PET-MAD-S 1.6 (machine-learned potential) predicts that TaW2Mo3C6 (P3m1) has a volume of 10.6 Å³ per atom.
r2SCAN meta-GGA gives Mn3Pt (P-4m2) (-2.25% biaxial strain in the (001) plane, other dimensions held) a net moment of 0.00 μB per atom.
GGA-PBE gives a nanosheet of HfWSe₂Te₂ (remark: doubtful) a work function of 4.79 eV.
GGA-PBEsol predicts that MoCrB₈ (C2/m) has a density of states within about 0.2 eV of the Fermi level of 0.105 states/eV per atom.
SevenNet-0 (machine-learned potential) predicts that Fe4PtNi3 (C2/m) has a volume of 11.8 Å³ per atom.
GGA-PBEsol gives ZrP (P6₃/mmc) (lattice fixed to that of ZrAs) a density of states within about 0.2 eV of the Fermi level of 0.321 states/eV per atom.
DFT-LDA predicts that ScGe₂SbTe₅ (P3m1) (under biaxial strain of -3% in the (0001) plane) has a volume of 26.8 Å³ per atom.
PBE+D4 predicts that CdZn2O3 (Imm2) (+0.75% biaxial strain in the (100) plane) has a volume of 13.6 Å³ per atom.
GGA-PBEsol gives Ta7Fe6 (R-3m) a volume of 14.1 Å³ per atom.
r2SCAN meta-GGA predicts that Au₃Cu₃Sn₂ (Amm2) (uniaxially strained by -1.5% along [010]) has a longest distance from Sn to its first shell of neighbours of 3.274 Å and a mean transverse strain of 0.627 %.
r2SCAN meta-GGA gives Sn₂BiTaO₆ (Fm3̄m) a volume of 15.4 Å³ per atom.
DFT-LDA predicts that ZrNbN₂ (P3m1) (+4.5% shear deformation between [112̄0] and [11̄00]) has a density of states within about 0.4 eV of the Fermi level of 0.408 states/eV per atom.
As measured, CoPt (CuAuI type, P4/mmm) at ambient pressure has an ordered moment of 1.6 μB (for Co, atomically ordered). GGA-PBEsol gives CoPt (Pm-3m) (at 6 GPa) a density of states within about 0.2 eV of the Fermi level of 1.640 states/eV per atom, a mean Fermi velocity of 2.367 10⁵ m/s and a largest spin moment on one atom of 1.946 μB.
rVV10 gives AlB2N3 (Amm2) a lattice constant a of 6.598 Å, a lattice constant b of 2.678 Å, a lattice constant c of 14.42 Å, a density of 2.362 g/cm³ and a mean distance to the nearest neighbour of 1.500 Å.
Experimentally, SnSe (Pnma) has a smallest direct gap of 1.07 eV (orthorhombic (GeS-type, Pnma), single crystal, 20 K, photoreflectance). rVV10 predicts that orthorhombic SnSe (Pnma) (remark: doubtful) has a calculated smallest direct gap of 0.857 eV.
GLLB-SC gives TaNbO₅ (Pm) (uniaxially strained by -0.75% along [100]) (remark: doubtful) a hole mass (harmonic mean over directions) of 2.332 m_e.